Compound	Space group	System	Method	Volume [Å³/atom]	experimental value
orthorhombic TaRuIrCo	Pmmm, No. 47	-	MACE-MPA-0 (machine-learned potential)	14.1	-
hexagonal MoReP₂Cl₂	P6̄m2, No. 187	at 4 GPa	DFT (LDA)	15.3	-
PbSn3O4	Cm	at 2 GPa	r2SCAN+rVV10	16.9	-
tetragonal Sr₂MgWO₆	-	+1% uniaxial strain along [001]	SevenNet-l3i5 (machine-learned potential)	13.0	-
tetragonal SiS2	I-42d	-	SevenNet-l3i5 (machine-learned potential)	23.3	volume = 21.34 Å³/atom (diffraction)
rhombohedral ReSSe	R3m, No. 160	-	rev-vdW-DF2	18.7	-
orthorhombic InAlPSb	Pmm2, No. 25	+2.25% uniaxial strain along [100]	PET-OMat-S (machine-learned potential)	28.3	-
monoclinic Ni₄GeSi₃	Pm, No. 6	-	DFT-PBEsol	12.1	-
trigonal PbSi₅Ge₆	P3m1, No. 156	-	PET-MAD-S 1.6 (machine-learned potential)	22.9	-
Hg4Zn2Se3Te3	Pm	-	DFT-PBE	31.5	-
tetragonal Na₂AgMnO₃	P4₂/mnm, No. 136	-	PBE+U	13.6	-
tetragonal TiFeCoCu	P4mm, No. 99	-	DFT-PBE	12.6	-